BaLa2O3 (space group No. 164) | r²SCAN-L | volume 18.2 Å³/atom
silicon telluride (space group No. 162) | BEEF-vdW | volume 29.7 Å³/atom
Mg2SSe (space group No. 166) | r²SCAN-L | volume 18.7 Å³/atom
Zn2SeTe (space group No. 115), +1% uniaxial strain along [001] | r²SCAN+D3(BJ) | volume 25.3 Å³/atom
RhCu2Al (space group No. 123) | r²SCAN+SOC | volume 12.5 Å³/atom
VCr (space group No. 15) | HSEsol | volume 11.7 Å³/atom
LaCuGa2Al (space group I-4m2) | HSE06 hybrid DFT | volume 19.4 Å³/atom
RuPt (space group No. 221) | r²SCAN+rVV10 | volume 14.7 Å³/atom
Ag2SbAlTe4 (space group No. 82) | PET-OMat-S (machine-learned potential) | volume 34.8 Å³/atom
arsenic selenide (space group No. 12) | HSE06+D3(BJ) | volume 22.3 Å³/atom; vs measured: volume = 23.13 Å³/atom (diffraction)
In2AlP2As (space group No. 119), at 1 GPa | DFT (PBEsol) | volume 24.1 Å³/atom
YHBrI (space group No. 186), at 3 GPa | DFT-LDA | volume 21.0 Å³/atom
InAl5As3Bi3 (space group No. 156) | r²SCAN-L | volume 28.3 Å³/atom
NbPt2 (space group No. 71) | CHGNet 0.3.0 (machine-learned potential) (remark: doubtful: it relaxed to a cell whose proportions differ from the given one's by over 8%) | volume 16.3 Å³/atom; vs measured: volume = 15.60 Å³/atom (diffraction)
AlIn3N2PAs (space group No. 1) | r²SCAN+D3(BJ)-ATM | volume 18.8 Å³/atom
theta-aluminum oxide, -1% uniaxial strain along [010] | SevenNet-0 (machine-learned potential) | volume 9.6 Å³/atom; vs measured: unstrained Al2O3 (C2/m): volume = 9.37 Å³/atom (diffraction)
TiZr2S3Se3 (space group P3m1) | HSE06+D3(BJ) | volume 21.4 Å³/atom
Cu2Tl2STe3 (space group No. 5) | r2SCAN meta-GGA | volume 29.0 Å³/atom
AsSeCl (space group P3m1), at 3 GPa | HSE06+D3 | volume 22.0 Å³/atom
Al2VAsO8 (space group No. 216) | r2SCAN meta-GGA | volume 10.7 Å³/atom
Rb2KNbO4 (space group I-42m) | HSE06 hybrid DFT | volume 23.7 Å³/atom
PdAu2In4 (space group No. 166) | r2SCAN meta-GGA | volume 22.3 Å³/atom
Sr2HfS4 (space group No. 55) | DFT (PBEsol) | volume 24.1 Å³/atom
Ca10CuAg (space group I4/mmm) | SOGGA11 | volume 41.3 Å³/atom
AuZn2 (space group No. 12) | WC | volume 15.0 Å³/atom
YCu3Si2 (space group Cmmm) | r2SCAN meta-GGA | volume 14.6 Å³/atom
CsLiMnTe2 (space group No. 119) | HSEsol (remark: not the ground state) | volume 31.9 Å³/atom
HfTiO4 (space group Pmc21) | DFT (PBEsol) | volume 18.3 Å³/atom
MgCdZn2S4 (space group No. 160) | SevenNet-l3i5 (machine-learned potential) | volume 22.4 Å³/atom
Hf2ZrSe6 (space group No. 148) | DFT-LDA | volume 23.3 Å³/atom
Nb3TiC2N2 (space group No. 25) | r2SCAN meta-GGA | volume 10.7 Å³/atom
PoAlGaSe4 (space group No. 82) | SCAN+rVV10 | volume 26.5 Å³/atom